Calculated properties

Compound & Symmetry & Case & experiment & Method & Remark & Result \\
\hline
TaZrC2 & R-3m & - & - & PET-OMat-S (machine-learned potential) & - & atomic volume 12.0 Å^3/atom \\
ScInN2 & #31 & - & - & r²SCAN+D3(BJ) & - & enthalpy of formation -1.02 eV atom⁻¹ \\
wurtzite AlN & P63mc & -2.4% uniaxial strain along [11-20], other dimensions held & unstrained AlN (P63mc): electronic permittivity 4.6 & PBEsol & - & lowest q = 0 optical phonon frequency ν_opt (minus sign if imaginary) 228.0 cm-1; average electronic part of the relative permittivity 4.527 \\
Sn4SSe2Te & #47 & strained +6.75% in shear between [001] and [010] & - & r2SCAN & - & ⟨d_NN⟩ 2.937 Å; shortest bond length from S to its first coordination sphere 2.889 Å; d_max from S to its first coordination shell 3.049 Å \\
Cu3Au-type PtNi3 & - & - & - & SevenNet-0 (machine-learned potential) & - & lowest q = 0 optical phonon frequency ν_opt (minus sign if imaginary) 126.5 cm-1 \\
CoNiGe2 & Pmn21 & - & - & PBE & - & DOS within ~0.2 eV of E_F 0.402 states/eV per atom \\
ScPb2BiO6 & #225 & - & - & BLYP & doubtful: it includes the strain energy of another functional's geometry & enthalpy of formation -1.58 eV atom⁻¹ \\
Ta5V3N8 & #42 & strained +1.12% in shear between [001] and [100] & - & r2SCAN & - & DOS within ~0.4 eV of E_F 0.093 states/eV per atom; strain-induced change in total energy 0.940 meV/atom; shearing stress (τ) 2.667 GPa \\
Ge2Si3 & R3m & -2.4% biaxial strain in the (0001) plane & - & GFN1-xTB (tight binding) & - & atomic volume 22.1 Å^3/atom \\
Ir2B3 & #12 & +1.5% [001] uniaxial strain, lateral dimensions fixed & - & PBE & - & DOS within ~0.2 eV of E_F 0.321 states/eV per atom \\
TiMoS4 & P-6m2 & -1.5% biaxial strain in the (0001) plane & - & GFN1-xTB (tight binding) & doubtful: it relaxed to a cell whose proportions differ from the given one's by over 8% & atomic volume 17.2 Å^3/atom \\
YBiSbO4Br & I4/mmm & - & - & PBEsol & - & atomic volume 16.4 Å^3/atom \\
YVO3 & Pm-3m & - & - & PET-OMat-S (machine-learned potential) & not the ground state & compression modulus 171 GPa \\
NaNi3C & P6/mmm & - & - & PBE & - & total magnetic moment per atom 0.00 μB per atom \\
Ga5As2Sb3 & #160 & biaxially strained by -1% in the (0001) plane & - & SevenNet-l3i5+D3(BJ) (machine-learned potential) & - & strain-induced change in total energy 1.690 meV/atom; direction-averaged in-plane stress σ_ip (positive for tension) -1.074 GPa \\
GeSi3 & Fmm2 & - & - & LDA & doubtful: the gap is so narrow that the bands may be crossed or inverted & calculated smallest direct gap 0.310 eV \\
HTT La2NiO4 & - & - & La2NiO4 (phase not stated): ordered moment 1.68 μB (for Ni, neutron diffraction) & PBEsol & - & DOS within ~0.2 eV of E_F 0.468 states/eV per atom; spin polarization ratio near the Fermi energy -68.60 %; maximum atom-resolved spin moment 0.592 μ_B \\
alpha-GeTe & - & - & optical gap 0.5 eV & LAK & - & calculated E_gap 0.23 eV \\
BaSnZr2O6 & #25 & - & - & LDA & - & m_e* 0.76 m₀ \\
TiGaO3 & R3c & - & - & LDA & - & density ρ 5.569 g cm⁻³; ⟨d_NN⟩ 1.923 Å; a 5.038 Å; unit cell dimension c 13.48 Å; average nearest-neighbor distance at the 6-coordinate Ga site 2.014 Å \\
AgCuPdAl & #216 & - & - & PBEsol & - & elastic constant C44 87.15 GPa; ν (Hill average) 0.403 \\
Sb2O2BrI & #99 & - & - & PBE+D3 & - & m_e* 0.36 m₀ \\
InB2N2P & #156 & - & - & r2SCAN & - & enthalpy of formation -0.01 eV atom⁻¹ \\
Li4CoZnIn2 & #160 & biaxially strained by -1.6% in the (10-10) plane & - & PBEsol & - & DOS within ~0.2 eV of E_F 0.441 states/eV per atom; strain-induced change in total energy 2.831 meV/atom; direction-averaged in-plane stress σ_ip (positive for tension) -1.950 GPa \\
BaMgSeTe & #160 & - & - & PBE & - & calculated E_gap 1.70 eV \\
B2 FeCo & #221 & - & volume 11.66 Å³/atom (diffraction) & EAM (force field) & - & atomic volume 11.4 Å^3/atom \\
Pb2SrCaTi4O12 & I4/mmm & - & - & PBE+U & - & calculated E_gap 2.40 eV \\
HfSi & Cmmm & - & HfSi (Pnma): volume 16.97 Å³/atom (diffraction) & optB88-vdW & - & atomic volume 17.9 Å^3/atom \\
In5N3As2 & I-4m2 & - & - & PET-OMat-S (machine-learned potential) & - & lowest q = 0 optical phonon frequency ν_opt (minus sign if imaginary) 37.21 cm-1 \\
Ca2Ag3Ga3 & #6 & biaxially strained by +1.5% in the (010) plane & - & PBEsol & - & calculated E_gap 0.00 eV \\
Li2PbGa & #123 & - & - & PBE & - & lowest q = 0 optical phonon frequency ν_opt (minus sign if imaginary) -46.26 cm-1 \\
ScPtCu4 & #216 & at the lattice parameters of LuPtCu4 & - & LDA & - & DOS within ~0.2 eV of E_F 0.685 states/eV per atom \\